{"compound": "ordered ZrTe0.5Se0.5", "space_group": "Imma, No. 74", "method": "optB88-vdW", "formation energy [eV per atom]": -1.04}
{"compound": "NaScF4", "space_group": "P4/mmm, No. 123", "method": "PBEsol", "elastic stiffness c33 [GPa]": 123.4, "elastic stiffness c44 [GPa]": 23.31, "Hill-averaged Poisson ratio": 0.282, "v_L (polycrystal) [km s⁻¹]": 6.394, "polycrystalline shear wave velocity [km s⁻¹]": 3.525, "Debye temperature from elastic constants [K]": 517.8}
{"compound": "Sr2Ir2AlSi", "space_group": "P4mm", "method": "PET-MAD-S 1.6 (machine-learned potential)", "Γ-point frequency of the computational cell's topmost phonon branch [cm-1]": 379.5}
{"compound": "SrRbCO3F", "space_group": "P-6m2, No. 187", "system": "biaxially strained by +1% in the (10-10) plane", "method": "M06-SX", "calculated band gap [eV]": 6.13}
{"compound": "thortveitite-type scandium pyrosilicate", "system": "biaxially strained by +3% in the (100) plane", "method": "HSE06", "calculated band gap [eV]": 6.12}
{"compound": "Pd3S2", "space_group": "R32, No. 155", "method": "r2SCAN", "e-ph resistivity at 300 K (I ∥ ab) [uOhm cm]": 34.46, "phonon-limited resistivity along the c axis at 300 K [uOhm cm]": 32.16, "electron-phonon coupling parameter": 0.301, "electron MFP at 300 K [nm]": 7.077}
{"compound": "TaRh", "space_group": "P21/m", "experiment": "TaRh (phase not stated): band gap 0 eV (a metal, no gap)", "method": "M06-SX", "calculated band gap [eV]": 0.00}
{"compound": "D03 Fe3Ga", "space_group": "Fm-3m", "system": "at 6 GPa", "experiment": "Fe3Ga (Fm-3m) at ambient pressure: ordered moment 2.5 μB (for Fe)", "method": "PBEsol", "DOS within ~0.2 eV of E_F [states/eV per atom]": 0.813, "average v_F [10⁵ m/s]": 2.538, "spin polarization near the Fermi level [%]": -32.46, "maximum site-projected spin moment [Bohr magnetons]": 2.351}
{"compound": "In4Hg4Sr3Ba", "space_group": "Pm, No. 6", "system": "in the BaSr3Zn4In4 lattice", "method": "PBEsol", "lowest zone-centre optic mode frequency (negative when imaginary) [cm-1]": 42.01}
{"compound": "CdSiN2", "space_group": "I-42d, No. 122", "system": "at 20 gigapascals", "method": "r2SCAN", "a-axis length [Å]": 4.700, "lattice parameter c [Å]": 7.805, "calculated density [g/cm3]": 6.491, "average distance from each atom to its closest neighbor [Å]": 1.831, "minimum distance from N to its nearest neighbors [Å]": 1.705, "distance from nitrogen to the furthest atom in its first coordination sphere [Å]": 1.705}
{"compound": "Mg4ZnCdS6", "space_group": "C2/m", "system": "at 5 GPa", "method": "PBEsol+D3(BJ)", "calculated band gap [eV]": 1.60}
{"compound": "VTiC", "space_group": "P4/nmm, No. 129", "method": "HSE06", "calculated band gap [eV]": 0.00}
{"compound": "ScHg2AgSe4", "space_group": "I-42m, No. 121", "method": "CAM-B3LYP", "V/N [A^3/atom]": 29.0}
{"compound": "Gd3ScO", "space_group": "Pm-3m", "system": "-1.2% biaxial strain in the (001) plane", "method": "PBEsol+SOC", "remark": "not the ground state", "DOS within ~0.2 eV of E_F [states/eV per atom]": 1.032, "maximum site-projected spin moment [Bohr magnetons]": 6.817, "largest magnitude of the atomic orbital moment μ_L [Bohr magnetons]": 0.057}
{"compound": "Si4CGe3", "space_group": "Amm2", "system": "at 9 GPa", "method": "LDA", "DOS within ~0.2 eV of E_F [states/eV per atom]": 0.076}
{"compound": "InAuNi2", "space_group": "P4/mmm, No. 123", "method": "PBEsol", "K_0 [GPa]": 171}
{"compound": "HfSeH2", "space_group": "R-3m", "method": "rev-vdW-DF2", "formation energy [eV per atom]": -0.77}
{"compound": "WTaGe2Si2", "space_group": "C2/m, No. 12", "method": "r2SCAN+D3(BJ)+SOC", "V/N [A^3/atom]": 14.5}
{"compound": "RhSn", "space_group": "P63/mmc", "method": "PBEsol", "DOS within ~0.2 eV of E_F [states/eV per atom]": 0.373, "average v_F [10⁵ m/s]": 7.704, "G_Hill [GPa]": 45.62, "Hill Young's modulus E_H [GPa]": 124.3, "elastic stiffness c11 [GPa]": 177.0, "elastic stiffness c12 [GPa]": 143.8}
{"compound": "trigonal elemental selenium", "space_group": "P3_121, No. 152", "system": "(0001)-plane biaxial strain: -3%, cell clamped out of plane", "method": "r2SCAN+D3(BJ)", "remark": "doubtful: two programs disagree under rev-vdW-DF2", "average distance from each atom to its closest neighbor [Å]": 2.390, "minimum distance from Se to its nearest neighbors [Å]": 2.390, "distance from selenium to the furthest atom in its first coordination sphere [Å]": 2.390}
{"compound": "Ga3In2P4Sb", "space_group": "R3m, No. 160", "method": "PBE0", "calculated band gap [eV]": 0.99}
{"compound": "bismuth metasilicate", "space_group": "Cmc2_1, No. 36", "system": "uniaxial strain ε = -1% along [100]", "method": "PBEsol", "calculated smallest valence-to-conduction band gap at the same k-point [eV]": 2.674}
{"compound": "Zn3Be3S5Se", "space_group": "P3m1, No. 156", "system": "biaxially strained by +2% in the (0001) plane", "method": "PET-MAD-S 1.6 (machine-learned potential)", "V/N [A^3/atom]": 18.0}
{"compound": "ZnCs4P2", "space_group": "R-3m, No. 166", "system": "(0001)-plane biaxial strain: +1.6%, cell clamped out of plane", "method": "PBEsol", "remark": "without LO-TO splitting", "highest optical phonon frequency at Γ [cm-1]": 406}